Computed values

orthorhombic Au₃SbBi₂ (1 0 0) in Cmcm, 20.4 Å thick by DFT (PBEsol) => specific surface energy 0.63 J/m²
monoclinic Ag₂Li₃Lu in C2/m by DFT (r2SCAN) => density of electronic states g(E) within roughly 0.4 eV on either side of the Fermi level 0.497 states/eV per atom
Ti2Nb2In, (010) film, about 11 Å thick (on the ordered crystal's own axes), with Al for the outermost In by DFT (r2SCAN) (remark: doubtful: the cells may be in different spin or electronic states, so their differences needn't come from the stated change) => workfunction 4.14 eV
Y3NiGa3Si2 in P-62m, (10-10) surface, 5.9 Å film by HSEsol (remark: doubtful: it includes the strain energy of another functional's geometry) => specific surface energy 1.31 J/m²
cubic ZnRhHfSc in F4̄3m, neutral zinc vacancy (V(Zn)), 32-atom supercell by DFT (PBEsol) => density of electronic states g(E) within roughly 0.4 eV on either side of the Fermi level 0.707 states/eV per atom
CsVF3 in Pm-3m by DFT (r2SCAN) => length of lattice vector a 4.266 Å
rhombohedral Cu₅Ag₂ (112̄0) in R3̄m, 6.7 Å thick by DFT (r2SCAN) => specific surface energy 1.30 J/m²
cubic InPt₄Sr in F4̄3m by WC => density of electronic states g(E) within roughly 0.4 eV on either side of the Fermi level 0.420 states/eV per atom
trigonal ordered ZrSe₀.₅Te₁.₅ in P3̄m1, 2D form, 2L by r2SCAN+D3(BJ) => density of electronic states g(E) within roughly 0.2 eV on either side of the Fermi level 0.141 states/eV per atom
monoclinic HfCu₂S₃ (1 0 0) in P2₁/m, 18.1 Å thick by HSE12s+SOC => electron affinity (EA) 4.11 eV
monoclinic ordered In₀.₆Al₀.₄P (0 1 0) in Cm, 4.0 Å thick by DFT (r2SCAN) => specific surface energy 0.67 J/m²
LiLa2FeO6 in R-3 by HLE17 (remark: not the ground state) => maximum local spin moment 2.684 μ_B
orthorhombic ordered Pb₄SnSe₁.₅S₁.₅Te₂ in Amm2 by DFT (PBEsol) => cell volume per atom 29.4 Å³ per atom
monoclinic Ga₂Zn₃Ag₂ (0 0 1) in C2/m, 19.6 Å thick by GAM => density of electronic states g(E) within roughly 0.2 eV on either side of the Fermi level 0.331 states/eV per atom
half-Heusler CoNbGe (1 1 0), 14.0 Å thick by r2SCAN+rVV10 (remark: doubtful: it includes the strain energy of another functional's geometry) => specific surface energy 2.93 J/m²
orthorhombic Cu₃SbSe₄ in Pmn2₁, bismuth on the selenium site (Bi(Se)) (site 1 of 3), substituted fraction x = 1/16 by r2SCAN+SOC => density of electronic states g(E) within roughly 0.4 eV on either side of the Fermi level 0.429 states/eV per atom
Ti5Se4 in I4/m by rev-vdW-DF2 => density of electronic states g(E) within roughly 0.4 eV on either side of the Fermi level 0.788 states/eV per atom
monoclinic Ba₂V₂O₇ (barium divanadate) in C2/m by hybrid DFT (HSE06) => calculated widest gap in the density of states around EF 4.883 eV, calculated energy separation between the highest filled and lowest empty states 4.883 eV; vs measured: Ba2V2O7 (P-1): band gap = 3.09 eV (powder, UV-visible absorption edge)
tetragonal TiCd₂Li₂ in P4/m by WC => magnetic moment per atom 0.32 μ_B/atom
Co6NiGe4 in P3m1, neutral Ge vacancy (next to 10 Co), 33-atom cell by DFT (PBEsol) => average outward relaxation of the first-neighbor shell around the defect -0.118 Å, largest displacement magnitude among host-lattice atoms 1.195 Å
tetragonal Ga₂ZnMn₅ in I4/mmm by DFT (PBEsol) (remark: doubtful) => transverse sound velocity vt of the polycrystalline aggregate 3.214 km s⁻¹, ΘD (elastic) 461.1 K
trigonal ordered Cd₀.₅Hg₀.₅Te in P3m1, neutral tellurium vacancy (V(Te)) (site 2 of 6), pure-element reservoirs, 36-atom supercell by DFT (LDA) (remark: doubtful: it includes the strain energy of another functional's geometry) => formation enthalpy 3.55 eV
KBaCoH6 in F-43m, neutral H interstitial, 36-atom cell, from the pure elements by hybrid DFT (HSE06) (remark: doubtful: it includes the strain energy of another functional's geometry) => formation enthalpy 1.40 eV
orthorhombic GeSi₁₁ in C222, neutral silicon vacancy (V(Si)) (site 1 of 5), Ge-rich environment, 24 atoms per supercell by LAK (remark: doubtful: it includes the strain energy of another functional's geometry) => formation enthalpy 4.14 eV